Computed values

[DFT-HSE06] Ag2In2SeSTe2 (C2): heat of formation = -0.47 eV/atom
[SevenNet-0 (machine-learned potential)] cubic Pd₂AuSn (#225): heat of formation = -0.40 eV/atom
[DFT (LDA)] monoclinic Sn₄Te₃S₂Se₃ (#8): heat of formation = -0.27 eV/atom
[RPA@PBEsol] orthorhombic Nb₂BC (#38) (remark: doubtful: it includes the strain energy of another functional's geometry): heat of formation = -0.40 eV/atom
[DFT (LDA)] orthorhombic CaMgSn₂O₆ (#44) (remark: doubtful: it includes the strain energy of another functional's geometry): heat of formation = -2.45 eV/atom
[optB86b-vdW] tetragonal Mg₂RhAu₄ (#139): heat of formation = -0.38 eV/atom
[AM05] trigonal Mg₄SnZnO₆ (#164): heat of formation = -2.15 eV/atom
[DFT-HSE06] tetragonal Nb₂Ru (#123): heat of formation = -0.31 eV/atom
[DFT-PBEsol] cubic TiPdCoGa (#216): heat of formation = -0.54 eV/atom
[TM] YPtAu2 (P4/mmm): heat of formation = -0.61 eV/atom
[DFT-PBEsol] rhombohedral RbClF₂ (#166): heat of formation = -1.73 eV/atom
[RPA@r²SCAN] tetragonal Nb₂RuNi (#123): heat of formation = -0.17 eV/atom
[SevenNet-0 (machine-learned potential)] orthorhombic TaPSe (#71): heat of formation = -0.71 eV/atom
[TM] Rh6Al2B (Fm-3m) (remark: doubtful: it includes the strain energy of another functional's geometry): heat of formation = -0.50 eV/atom
[r²SCAN+rVV10] hexagonal YLaNi₄Ga₂ (#187): heat of formation = -0.52 eV/atom
[DFT-r2SCAN] orthorhombic AgAuCuVTe₄ (#16): heat of formation = -0.24 eV/atom
[rVV10] monoclinic BiSbTe₃ (#10): heat of formation = -0.17 eV/atom
[DFT-r2SCAN] orthorhombic RaAg₂Cl₆ (#71): heat of formation = -1.30 eV/atom
[SevenNet-0+D3(BJ) (machine-learned potential)] monoclinic GaSeCl (#11) (remark: doubtful: it relaxed to a cell whose proportions differ from the given one's by over 8%): heat of formation = -0.92 eV/atom
[r²SCAN+SOC] rhombohedral Ti₂HfMo₂ (#166): heat of formation = -0.10 eV/atom
[DFT-HSE06] orthorhombic Ta₃Rh₅ (#38): heat of formation = -0.65 eV/atom
[DFT (LDA)] RbK2Nb3O9 (P3m1) (remark: doubtful: it includes the strain energy of another functional's geometry): heat of formation = -2.90 eV/atom
[DFT-HSE06] orthorhombic Ca₂Pd₃ (#71) (remark: doubtful: it includes the strain energy of another functional's geometry): heat of formation = -0.78 eV/atom
[DFT-r2SCAN] YSi2TaSe8 (I-4m2): heat of formation = -0.74 eV/atom
[TPSS] YNbS4 (C2/c) (remark: doubtful: it includes the strain energy of another functional's geometry): heat of formation = -1.33 eV/atom
[DFT-PBEsol] orthorhombic FrPdO₂ (#63): heat of formation = -0.85 eV/atom
[DFT-r2SCAN] rhombohedral Ba₃P₂S₈ (#166): heat of formation = -1.48 eV/atom
[rVV10] orthorhombic W₂S₃Te (#44): heat of formation = -0.64 eV/atom
[r²SCAN+D3(BJ)] monoclinic MgCd₃S₂Te₂ (#8) (remark: doubtful: it includes the strain energy of another functional's geometry): heat of formation = -0.83 eV/atom
[DFT-HSE06] cubic Zr₃MnO (#221): heat of formation = -1.09 eV/atom
[MACE-MPA-0 (machine-learned potential)] monoclinic Sn₂Ge₄Se₂Te₃S (#8): heat of formation = -0.22 eV/atom
[DFT (LDA)] Zr2Co (I4/mmm): heat of formation = -0.23 eV/atom [expt.: Zr2Co (I4/mcm): formation enthalpy = -79.19 kJ/mol (298 K, direct synthesis calorimetry)]